tetragonal P2 Pt5 Y2 (P4/mmm); PET-OMat-S (machine-learned potential) (remark: without LO-TO splitting); top zone-centre optical mode: 413 cm⁻¹
C4H12Br4CuN2 (C2/c), at 12 GPa; HSE06+D3; net magnetic moment μ: 0.04 μB/atom
Cs4TaSb3N8 (P-4); LDA; calculated electronic band gap: 1.53 eV
rhombohedral Bi1 Cu1 In2 (R3m), at 1.5 GPa; HSE; D(E) averaged from about 0.2 eV below to about 0.2 eV above E_F: 0.362 states/eV per atom; Fermi velocity averaged over the Fermi surface: 10.65 10⁵ m/s
rhombohedral Cd1 Ga4 Sb4 Se1 (R3m); PET-MAD-S 1.6 (machine-learned potential); E_form: -0.33 eV atom⁻¹
hexagonal Sc1 V2 (P6/mmm), under biaxial strain of +3% in the (0001) plane; GW (G₀W₀@PBEsol); calculated electronic band gap: 0.00 eV
double perovskite Ba₂MgWO₆; r²SCAN; atomic volume: 13.4 A^3/atom; vs observed: volume 13.35 Å³/atom (diffraction)
Ni3Cu5 (P4mm), +1% uniaxial strain along [110]; r²SCAN; average strain perpendicular to the loading direction: -0.331 %
monoclinic B1 Cd1 H5 (C2/c), (001) plane strained biaxially by -1.5%, remaining dimensions unchanged; GGA-PBEsol; calculated electronic band gap: 2.06 eV
rhombohedral I2 Zr1 (R3̄); LDA; calculated electronic band gap: 0.00 eV; vs observed: I2 Zr1 (α (β-MoTe2 type), P21/m): band gap 0.1 eV (approximate, electrical)
triclinic C₇H₃ClN₂O₂ (P1̄); r2SCAN+D3(BJ); longest N–neighbour distance in the first coordination sphere: 1.223 angstrom
LaPd4Zn (F-43m); RPA@r2SCAN; ΔE relative to Cmmm: 97.21 meV atom⁻¹
rhombohedral Al2 Au2 Cd2 Sr1 (R3̄m); TPSS; E_form: -0.34 eV atom⁻¹
Ga2P2Se3Te3 (P2/m); rVV10; E_form: -0.04 eV atom⁻¹
orthorhombic Au2 Ba1 P4 (Fddd); TASK; calculated electronic band gap: 0.76 eV
rhombohedral As5 Ga3 In3 P1 (R3), uniaxially strained by +1% along [0001], zero transverse strain; HSE; calculated smallest direct gap: 0.435 eV